Simulation summary

[r2SCAN] LiNd6O4(BO3)3F2 (space group C2/c), (001) surface plane (remark: 4f levels left out): valence band maximum below the vacuum level = 6.0 eV
[r2SCAN] C15 LaMg2 (space group Fd-3m): ħω_p (r²SCAN) = 3.42 eV, ρ(300 K) for 8 nm × 8 nm wire from r2SCAN = 75.4 μΩ cm, Ziman resistivity ρe-ph at T = 77 K (r²SCAN) = 11.48 μΩ cm, r2SCAN Drude scattering time τ at 300 K = 7.7 fs, phonon-limited (1/ρ)(dρ/dT) at T = 300 K from r2SCAN = 0.345 % per K, maximum-to-minimum directional resistivity ratio from the r²SCAN functional = 1.00
[r2SCAN] Ti-Pd-In compound Ti6PdIn (space group Pm-3): ΔEf = -0.2 eV per atom
[AMSET without the carriers' screening of phonons (r2SCAN's bands fitted to HSE06's, with spin-orbit coupling)] monoclinic zinc tungstate: relative contribution of polar optical phonons to electron scattering in the pure crystal at 900 K = 99 %, ratio of the maximum n-type power factor along the best axis to the worst-axis power factor at the same carrier concentration (AMSET, 900 K) = 1.5, maximum n-type power factor along the best axis at 900 K (AMSET) = 2.1 μW/(cm K²), AMSET n-type conductivity at 900 K for n = 10¹⁹ cm⁻³ = 1 S/cm, AMSET-calculated mobility at 900 K for an electron concentration of 10¹⁹ cm⁻³ = 1 cm²/Vs
[HSE06] RbLiSe (space group P4/nmm): calculated bandgap energy = 3.4 eV
[r2SCAN, static, by perturbation theory] P4Se5 (space group P21): largest zero-frequency second-harmonic coefficient d for co-polarized fields = 38.70 pm/V, powder-averaged static SHG coefficient = 28.87 pm/V
[r2SCAN] Ca2AlNbO6 (space group P21/c): mass per unit volume = 4.44 g/cm3, ΔE vs. competing phases = -26 meV per atom, atomization energy per atom = 6.41 eV per atom
[r2SCAN] Sc-Rh-Cu compound Sc2RhCu (space group Pmma): root-mean-square band velocity at EF = 5.07 10⁵ m/s, intraband plasma frequency for a-axis polarisation = 4.75 eV, ωp,b = 5.08 eV, plasma frequency along the c axis = 3.69 eV
[r2SCAN+D4] ZrGeTe (space group P4/nmm): cell volume per atom = 23 A^3/atom [experimental value: volume = 21.42 Å³/atom (diffraction)]
[r2SCAN+U] CuCrTeO6 (space group Pnn2): mass per unit volume = 6.07 g/cm3, ΔE vs. competing phases = 47 meV per atom, total density of states (TDOS) at EF = 0.09 per eV per atom
[r2SCAN+rVV10] spinel mercury indium sulfide: net spin moment = 0.0 μ_B/atom
[r2SCAN+rVV10] RbAuTe (space group P63/mmc), (11-24) surface: valence band maximum below the vacuum level = 3.8 eV